Calculated properties

## monoclinic Pd$_{2}$Ni$_{3}$Ir$_{3}$Si$_{8}$ [Cm, monoclinic]
DFT (PBEsol) results
density ρ: 9.221 g/cc
mean nearest-neighbour distance: 2.342 Å
cell parameter a: 10.76 Å
unit-cell edge length b: 6.650 Å
c-axis lattice parameter: 8.033 Å
conventional-cell β: 131.8 °

## Pb2ZrNbO6 [Fm-3m]
DFT (r2SCAN) results
density ρ: 8.303 g/cc
mean nearest-neighbour distance: 2.200 Å
cell parameter a: 8.221 Å
average bond length from Nb to its 6 closest atoms: 2.012 Å
average bond length from Zr to its 6 closest atoms: 2.099 Å

## orthorhombic AlInN$_{2}$ [Pmc2$_{1}$, orthorhombic]
DFT (PBEsol) results
density ρ: 5.528 g/cc
mean nearest-neighbour distance: 1.958 Å
average bond length from Al to its 4 closest atoms: 1.909 Å
average bond length from In to its 4 closest atoms: 2.150 Å

## luzonite AlGa$_{3}$As$_{4}$
DFT (PBE) results
density ρ: 4.694 g/cc
mean nearest-neighbour distance: 2.484 Å
cell parameter a: 5.744 Å
average bond length from Al to its 4 closest atoms: 2.480 Å
average bond length from Ga to its 4 closest atoms: 2.490 Å

## Sn2AsP [P4/mmm]
DFT (PBE) results
density ρ: 6.138 g/cc
mean nearest-neighbour distance: 2.852 Å
average bond length from P to its 6 closest atoms: 2.853 Å
average bond length from As to its 6 closest atoms: 2.853 Å

## SrCl2 [P-62m]
DFT (PBEsol) results
density ρ: 3.575 g/cc
mean nearest-neighbour distance: 2.967 Å
cell parameter a: 7.635 Å
c-axis lattice parameter: 4.376 Å
average bond length from Sr to its 9 closest atoms: 3.054 Å
measured: SrCl2 (Fm-3m): density = 3.05 g/cm³ (given as specific gravity)

## rhombohedral Ni$_{3}$Sn$_{2}$S$_{2}$ [R$\bar{3}$m, rhombohedral]
DFT (PBE) results
density ρ: 6.721 g/cc
mean nearest-neighbour distance: 2.346 Å
cell parameter a: 5.562 Å
c-axis lattice parameter: 13.21 Å
average bond length from Sn to its 6 closest atoms: 2.753 Å
measured: density = 6.97 g/cm³ (rhombohedral, calculated from X-ray cell), a = 5.471, c = 13.209 Å (powder neutron diffraction at room temperature)

## monoclinic WAsBr [Pm, monoclinic]
r2SCAN+D3(BJ) results
density ρ: 8.841 g/cc
mean nearest-neighbour distance: 2.565 Å
cell parameter a: 6.144 Å
unit-cell edge length b: 3.278 Å
c-axis lattice parameter: 12.64 Å
conventional-cell β: 92.50 °

## monoclinic RuRh [C2/m, monoclinic]
DFT (PBE) results
density ρ: 12.19 g/cc
mean nearest-neighbour distance: 2.659 Å
cell parameter a: 9.825 Å
unit-cell edge length b: 2.718 Å
c-axis lattice parameter: 4.724 Å
conventional-cell β: 118.2 °

## Ge3Sn3P5N3 [P-6]
DFT (PBE) results
density ρ: 4.341 g/cc
mean nearest-neighbour distance: 2.167 Å
cell parameter a: 9.872 Å
c-axis lattice parameter: 3.495 Å
average bond length from N to its 3 closest atoms: 2.035 Å
average bond length from P to its 3 closest atoms: 2.436 Å

## triclinic HfSi$_{2}$GeO$_{8}$ [P$\bar{1}$, triclinic]
DFT (PBEsol) results
density ρ: 6.518 g/cc
mean nearest-neighbour distance: 1.810 Å
cell parameter a: 4.414 Å
unit-cell edge length b: 5.207 Å
c-axis lattice parameter: 5.210 Å
average bond length from Si to its 6 closest atoms: 1.809 Å

## trigonal Ta$_{2}$Nb$_{3}$VN$_{6}$ [P3, trigonal]
DFT (r2SCAN) results
density ρ: 9.668 g/cc
mean nearest-neighbour distance: 2.068 Å
cell parameter a: 5.177 Å
c-axis lattice parameter: 5.740 Å
average bond length from Ta to its 3 closest atoms: 2.093 Å
average bond length from Nb to its 3 closest atoms: 2.106 Å

## CaP3 [C2/m]
DFT (r2SCAN) results
density ρ: 2.725 g/cc
mean nearest-neighbour distance: 2.363 Å
cell parameter a: 8.662 Å
unit-cell edge length b: 7.231 Å
c-axis lattice parameter: 5.623 Å
conventional-cell β: 113.0 °

## monoclinic In$_{2}$SbGa$_{6}$Al$_{3}$P$_{12}$ [C2, monoclinic]
DFT (r2SCAN) results
density ρ: 3.885 g/cc
mean nearest-neighbour distance: 2.380 Å
cell parameter a: 11.28 Å
unit-cell edge length b: 10.95 Å
c-axis lattice parameter: 9.032 Å
conventional-cell β: 110.6 °

## monoclinic SnGeSi$_{6}$O$_{16}$ [C2/m, monoclinic]
DFT (r2SCAN) results
density ρ: 5.022 g/cc
mean nearest-neighbour distance: 1.788 Å
cell parameter a: 11.99 Å
unit-cell edge length b: 5.560 Å
c-axis lattice parameter: 8.531 Å
conventional-cell β: 134.3 °

## tetragonal NaLaSn$_{2}$O$_{6}$ [I$\bar{4}$2m, tetragonal]
DFT (r2SCAN) results
density ρ: 6.381 g/cc
average bond length from Sn to its 6 closest atoms: 2.049 Å

## cubic trimagnesium diarsenide [Pn$\bar{3}$m, cubic]
DFT (PBEsol) results
density ρ: 3.160 g/cc
mean nearest-neighbour distance: 2.669 Å
cell parameter a: 6.163 Å
average bond length from As to its 6 closest atoms: 2.669 Å
measured: a = 6.1 Å (diffraction); Mg3As2 (Mn2O3 type, Ia-3): density = 3.148 g/cm³

## monoclinic GaScSb$_{2}$SeTe$_{5}$ [Pm, monoclinic]
DFT (PBE) results
density ρ: 5.205 g/cc
mean nearest-neighbour distance: 2.741 Å
cell parameter a: 7.417 Å
unit-cell edge length b: 4.189 Å
c-axis lattice parameter: 11.25 Å
conventional-cell β: 101.2 °

## hexagonal columbium carbide [P6$_{3}$/mmc, hexagonal]
DFT (PBE) results
density ρ: 6.597 g/cc
mean nearest-neighbour distance: 2.138 Å
average bond length from Nb to its 4 closest atoms: 2.159 Å
measured: NbC (cubic, Fm-3m): density = 7.82 g/cm³ (298 K)

## rhombohedral Li$_{2}$BiSbO$_{6}$ [R3, rhombohedral]
DFT (PBE) results
density ρ: 5.871 g/cc
mean nearest-neighbour distance: 2.049 Å
cell parameter a: 5.410 Å
c-axis lattice parameter: 14.75 Å
average bond length from Bi to its 6 closest atoms: 2.145 Å
average bond length from Sb to its 6 closest atoms: 2.029 Å

## monoclinic Cd$_{2}$Hg$_{2}$MgZnTe$_{6}$ [C2, monoclinic]
DFT (r2SCAN) results
density ρ: 6.048 g/cc
mean nearest-neighbour distance: 2.761 Å
cell parameter a: 6.482 Å
unit-cell edge length b: 19.35 Å
c-axis lattice parameter: 6.485 Å
conventional-cell β: 90.03 °

## orthorhombic B$_{3}$As$_{2}$N [Cmc2$_{1}$, orthorhombic]
DFT (PBEsol) results
density ρ: 5.161 g/cc
mean nearest-neighbour distance: 1.743 Å
cell parameter a: 9.310 Å
unit-cell edge length b: 5.336 Å
c-axis lattice parameter: 5.084 Å
average bond length from As to its 4 closest atoms: 2.071 Å

## monoclinic Li$_{4}$B$_{2}$O$_{5}$ [C2/c, monoclinic]
DFT (PBE) results
density ρ: 2.138 g/cc
mean nearest-neighbour distance: 1.586 Å
cell parameter a: 9.470 Å
unit-cell edge length b: 7.054 Å
c-axis lattice parameter: 6.330 Å
conventional-cell β: 108.1 °

## orthorhombic TaTi$_{3}$Si$_{4}$ [Fmmm, orthorhombic]
DFT (PBE) results
density ρ: 6.054 g/cc
mean nearest-neighbour distance: 2.612 Å
cell parameter a: 7.193 Å
unit-cell edge length b: 7.577 Å
c-axis lattice parameter: 8.794 Å
average bond length from Ti to its 12 closest atoms: 2.785 Å

## Zr2GeSi3N8 [R3m]
DFT (PBEsol) results
density ρ: 5.155 g/cc
mean nearest-neighbour distance: 1.916 Å
cell parameter a: 5.809 Å
c-axis lattice parameter: 14.93 Å
average bond length from Zr to its 4 closest atoms: 2.083 Å

## orthorhombic Cs$_{4}$AgAu$_{3}$O$_{4}$ [Fmm2, orthorhombic]
DFT (PBEsol) results
density ρ: 6.859 g/cc
mean nearest-neighbour distance: 2.327 Å
cell parameter a: 6.143 Å
unit-cell edge length b: 14.43 Å
c-axis lattice parameter: 14.14 Å
average bond length from Au to its 2 closest atoms: 2.016 Å

## orthorhombic Cs$_{5}$Rb$_{6}$NaO$_{12}$ [Pmm2, orthorhombic]
DFT (r2SCAN) results
density ρ: 4.077 g/cc
mean nearest-neighbour distance: 2.167 Å
cell parameter a: 4.134 Å
unit-cell edge length b: 6.266 Å
average bond length from Cs to its 6 closest atoms: 2.972 Å
average bond length from Na to its 6 closest atoms: 2.748 Å

## tetragonal Sn$_{2}$GeC [P$\bar{4}$m2, tetragonal]
DFT (PBEsol) results
density ρ: 6.196 g/cc
mean nearest-neighbour distance: 2.348 Å
average bond length from C to its 4 closest atoms: 2.276 Å
average bond length from Ge to its 4 closest atoms: 2.563 Å

## rhombohedral Li$_{2}$TaNbO$_{6}$ [R3, rhombohedral]
DFT (r2SCAN) results
density ρ: 6.051 g/cc
mean nearest-neighbour distance: 1.927 Å
cell parameter a: 5.133 Å
c-axis lattice parameter: 13.85 Å
average bond length from Nb to its 6 closest atoms: 2.000 Å
average bond length from Ta to its 6 closest atoms: 2.000 Å

## rhombohedral Mg$_{2}$AlIn$_{3}$S$_{8}$ [R$\bar{3}$m, rhombohedral]
DFT (PBE) results
density ρ: 3.635 g/cc
mean nearest-neighbour distance: 2.501 Å
cell parameter a: 7.610 Å
c-axis lattice parameter: 18.48 Å
average bond length from In to its 6 closest atoms: 2.634 Å
average bond length from Al to its 6 closest atoms: 2.485 Å

## orthorhombic CdMgZn$_{2}$O$_{4}$ [Amm2, orthorhombic]
DFT (PBEsol) results
density ρ: 5.110 g/cc
mean nearest-neighbour distance: 1.989 Å
cell parameter a: 3.319 Å
unit-cell edge length b: 7.854 Å
c-axis lattice parameter: 8.265 Å
average bond length from Zn to its 4 closest atoms: 1.984 Å

## cubic TaMo [Pm$\bar{3}$m, cubic]
DFT (PBE) results
density ρ: 13.65 g/cc
mean nearest-neighbour distance: 2.797 Å
average bond length from Mo to its 8 closest atoms: 2.797 Å
average bond length from Ta to its 8 closest atoms: 2.797 Å